Calculated properties

- Na₄BiIn₃O₈ (R3̄m, #166): r2SCAN shifted to the HSE06 gap n(0) 2.00, electronic contribution to the dielectric constant 3.98, real refractive index (589 nm) 2.07, Δn (long-wavelength limit) 0.112, birefringence value (Δn) at λ = 589 nm 0.126, photon energy at which the direct absorption coefficient reaches 1 μm⁻¹ 3.59 eV
- Pu2Cl2F3 (C2/m): r2SCAN shifted to the HSE06 gap n(0) 2.12, electronic contribution to the dielectric constant 4.48, Δn (long-wavelength limit) 0.592, birefringence value (Δn) at λ = 589 nm 0.359, photon energy at which the direct absorption coefficient reaches 1 μm⁻¹ 1.69 eV, calculated onset–gap separation (E_onset − E_gap) 0.06 eV
- RbAg2Cd2Cl7 (I4/mmm): r2SCAN+rVV10 shifted to the HSE06 gap n(0) 1.86, electronic contribution to the dielectric constant 3.45, real refractive index (589 nm) 1.89, Δn (long-wavelength limit) 0.022, birefringence value (Δn) at λ = 589 nm 0.027, photon energy at which the direct absorption coefficient reaches 1 μm⁻¹ 4.37 eV
- Sr₃Zn₂O₄Cl₂ (I4/mmm, #139): r2SCAN shifted to the HSE06 gap n(0) 1.90, electronic contribution to the dielectric constant 3.59, real refractive index (589 nm) 1.94, Δn (long-wavelength limit) 0.016, birefringence value (Δn) at λ = 589 nm 0.025, photon energy at which the direct absorption coefficient reaches 1 μm⁻¹ 3.72 eV
- manganese disulfide (MnS₂) (C2/m, #12): r2SCAN+rVV10 shifted to the HSE06 gap n(0) 3.67, electronic contribution to the dielectric constant 13.5, real refractive index (589 nm) 3.90, Δn (long-wavelength limit) 0.992, birefringence value (Δn) at λ = 589 nm 0.623, photon energy at which the direct absorption coefficient reaches 1 μm⁻¹ 1.17 eV [measured: MnS2 (hauerite, Pa-3): refractive index 2.69 (single crystal, at 671 nm, lithium light); MnS2 (hauerite, pyrite type, Pa-3): electronic permittivity 6.139 (infrared spectrum)]
- Ba₈Bi₄O₁₇ (Cm, #8): r2SCAN shifted to the HSE06 gap n(0) 2.19, electronic contribution to the dielectric constant 4.80, real refractive index (589 nm) 2.46, Δn (long-wavelength limit) 0.064, birefringence value (Δn) at λ = 589 nm 0.218, photon energy at which the direct absorption coefficient reaches 1 μm⁻¹ 1.91 eV
- Pb(N₃)Cl (P2₁/m, #11): r2SCAN shifted to the HSE06 gap n(0) 2.27, electronic contribution to the dielectric constant 5.15, real refractive index (589 nm) 2.38, Δn (long-wavelength limit) 0.724, birefringence value (Δn) at λ = 589 nm 0.851, Abbe number 15
- Cs₃Cu₂Cl₅ (Pnma, #62): r2SCAN+rVV10 shifted to the HSE06 gap n(0) 1.70, electronic contribution to the dielectric constant 2.90, real refractive index (589 nm) 1.73, Δn (long-wavelength limit) 0.025, birefringence value (Δn) at λ = 589 nm 0.027, Abbe number 40
- Fr₂PuBr₆ (Fm3̄m, #225): r2SCAN+rVV10 shifted to the HSE06 gap n(0) 1.86, electronic contribution to the dielectric constant 3.47, real refractive index (589 nm) 1.93, photon energy at which the direct absorption coefficient reaches 1 μm⁻¹ 2.69 eV, calculated onset–gap separation (E_onset − E_gap) 0.31 eV, photon energy at which the direct absorption coefficient reaches 10 μm⁻¹ 3.55 eV
- V₄O₃F₉ (P1, #1): r2SCAN+U shifted to the HSE06 gap n(0) 1.92, electronic contribution to the dielectric constant 3.69, real refractive index (589 nm) 2.08, Δn (long-wavelength limit) 0.521, birefringence value (Δn) at λ = 589 nm 0.736, photon energy at which the direct absorption coefficient reaches 1 μm⁻¹ 2.76 eV
- Ba₃Ga₂ZrO₈ (P3̄m1, #164): r2SCAN shifted to the HSE06 gap n(0) 1.91, electronic contribution to the dielectric constant 3.65, real refractive index (589 nm) 1.94, Δn (long-wavelength limit) 0.069, birefringence value (Δn) at λ = 589 nm 0.073, Abbe number 39
- SrGeTeO₆ (P312, #149): r2SCAN shifted to the HSE06 gap n(0) 1.78, electronic contribution to the dielectric constant 3.18, real refractive index (589 nm) 1.81, Δn (long-wavelength limit) 0.045, birefringence value (Δn) at λ = 589 nm 0.048, Abbe number 50
- KAgPuBr6 (P-31c): r2SCAN+rVV10 shifted to the HSE06 gap n(0) 1.97, electronic contribution to the dielectric constant 3.87, real refractive index (589 nm) 1.77, Δn (long-wavelength limit) 0.136, birefringence value (Δn) at λ = 589 nm 0.127, photon energy at which the direct absorption coefficient reaches 1 μm⁻¹ 1.48 eV
- Na₂TlHoBr₆ (R3, #146): r2SCAN+rVV10 shifted to the HSE06 gap n(0) 1.85, electronic contribution to the dielectric constant 3.43, real refractive index (589 nm) 1.90, Δn (long-wavelength limit) 0.011, birefringence value (Δn) at λ = 589 nm 0.012, Abbe number 24
- Cs₂Se₅ (P2₁2₁2₁, #19): r2SCAN+rVV10 shifted to the HSE06 gap n(0) 2.35, electronic contribution to the dielectric constant 5.53, real refractive index (589 nm) 2.82, Δn (long-wavelength limit) 0.147, birefringence value (Δn) at λ = 589 nm 0.129, photon energy at which the direct absorption coefficient reaches 1 μm⁻¹ 1.77 eV
- AuInS₂ (R3̄m, #166): r2SCAN shifted to the HSE06 gap n(0) 2.57, electronic contribution to the dielectric constant 6.62, real refractive index (589 nm) 2.77, Δn (long-wavelength limit) 0.340, birefringence value (Δn) at λ = 589 nm 0.359, photon energy at which the direct absorption coefficient reaches 1 μm⁻¹ 2.67 eV
- RaSr₃Co₄O₁₂ (P1, #1): r2SCAN+U shifted to the HSE06 gap n(0) 2.33, electronic contribution to the dielectric constant 5.44, real refractive index (589 nm) 2.51, Δn (long-wavelength limit) 0.306, birefringence value (Δn) at λ = 589 nm 0.375, Abbe number 8.6
- FeSeS (P2₁/c, #14): r2SCAN shifted to the HSE06 gap n(0) 3.64, electronic contribution to the dielectric constant 13.3, real refractive index (589 nm) 4.26, Δn (long-wavelength limit) 0.383, birefringence value (Δn) at λ = 589 nm 0.570, photon energy at which the direct absorption coefficient reaches 1 μm⁻¹ 2.37 eV
- BaV(AsO₄)₂ (C2/m, #12): r2SCAN+U shifted to the HSE06 gap n(0) 1.87, electronic contribution to the dielectric constant 3.48, real refractive index (589 nm) 1.91, Δn (long-wavelength limit) 0.068, birefringence value (Δn) at λ = 589 nm 0.082, Abbe number 24
- Rb₃GaF₆ (P1̄, #2): r2SCAN shifted to the HSE06 gap n(0) 1.43, electronic contribution to the dielectric constant 2.04, real refractive index (589 nm) 1.44, Δn (long-wavelength limit) 0.002, birefringence value (Δn) at λ = 589 nm 0.002, Abbe number 100
- CuFeCm₂O₆ (P2₁/c, #14): r2SCAN+U shifted to the HSE06 gap n(0) 2.87, electronic contribution to the dielectric constant 8.21, real refractive index (589 nm) 3.49, Δn (long-wavelength limit) 0.057, birefringence value (Δn) at λ = 589 nm 0.578, photon energy at which the direct absorption coefficient reaches 1 μm⁻¹ 1.84 eV
- KBiCu₂S₃ (P1̄, #2): r2SCAN shifted to the HSE06 gap n(0) 2.86, electronic contribution to the dielectric constant 8.19, real refractive index (589 nm) 3.65, Δn (long-wavelength limit) 0.397, birefringence value (Δn) at λ = 589 nm 0.991, photon energy at which the direct absorption coefficient reaches 1 μm⁻¹ 1.56 eV
- bismuth phosphate (BiPO₄) (Pmn2₁, #31): r2SCAN shifted to the HSE06 gap n(0) 1.96, electronic contribution to the dielectric constant 3.85, real refractive index (589 nm) 2.01, Δn (long-wavelength limit) 0.010, birefringence value (Δn) at λ = 589 nm 0.006, Abbe number 30
- C₂₆H₃₂Cd₂N₆O₁₂ (P1̄, #2): r2SCAN+rVV10 shifted to the HSE06 gap n(0) 1.72, electronic contribution to the dielectric constant 2.97, real refractive index (589 nm) 1.76, Δn (long-wavelength limit) 0.290, birefringence value (Δn) at λ = 589 nm 0.324, Abbe number 27
- BiAlTeO₆ (P3̄1c, #163): r2SCAN shifted to the HSE06 gap n(0) 2.05, electronic contribution to the dielectric constant 4.21, real refractive index (589 nm) 2.11, Δn (long-wavelength limit) 0.010, birefringence value (Δn) at λ = 589 nm 0.014, Abbe number 26
- InSb2S4F (C2/m): r2SCAN+rVV10 shifted to the HSE06 gap n(0) 3.04, electronic contribution to the dielectric constant 9.25, real refractive index (589 nm) 3.59, Δn (long-wavelength limit) 0.504, birefringence value (Δn) at λ = 589 nm 0.809, photon energy at which the direct absorption coefficient reaches 1 μm⁻¹ 1.98 eV
- Cs5PS4Cl2 (Amm2): r2SCAN+rVV10 shifted to the HSE06 gap n(0) 1.76, electronic contribution to the dielectric constant 3.11, real refractive index (589 nm) 1.80, Δn (long-wavelength limit) 0.013, birefringence value (Δn) at λ = 589 nm 0.014, Abbe number 28
- Rb₃GdF₆ (C2, #5): r2SCAN shifted to the HSE06 gap n(0) 1.42, electronic contribution to the dielectric constant 2.01, real refractive index (589 nm) 1.42, Δn (long-wavelength limit) 0.003, birefringence value (Δn) at λ = 589 nm 0.003, Abbe number 98
- Ge₂TeS (P2₁/m, #11): r2SCAN shifted to the HSE06 gap n(0) 4.63, electronic contribution to the dielectric constant 21.5, real refractive index (589 nm) 3.93, Δn (long-wavelength limit) 1.530, birefringence value (Δn) at λ = 589 nm 3.307, photon energy at which the direct absorption coefficient reaches 1 μm⁻¹ 1.18 eV
- scheelite-type NH4ReO4 (I41/a): r2SCAN+rVV10 shifted to the HSE06 gap n(0) 1.82, electronic contribution to the dielectric constant 3.33, real refractive index (589 nm) 1.86, Δn (long-wavelength limit) 0.020, birefringence value (Δn) at λ = 589 nm 0.022, Abbe number 32 [measured: refractive index 1.646 (powder, at 589 nm, in the basal plane, grain immersion in white light)]
- CaLaAuTe₃ (P2₁/m, #11): r2SCAN+rVV10 shifted to the HSE06 gap n(0) 3.01, electronic contribution to the dielectric constant 9.03, real refractive index (589 nm) 3.58, Δn (long-wavelength limit) 0.116, birefringence value (Δn) at λ = 589 nm 0.332, photon energy at which the direct absorption coefficient reaches 1 μm⁻¹ 1.59 eV
- AcMnO4 (I41/amd): r2SCAN+U shifted to the HSE06 gap n(0) 2.02, electronic contribution to the dielectric constant 4.09, real refractive index (589 nm) 2.10, Δn (long-wavelength limit) 0.166, birefringence value (Δn) at λ = 589 nm 0.210, Abbe number 15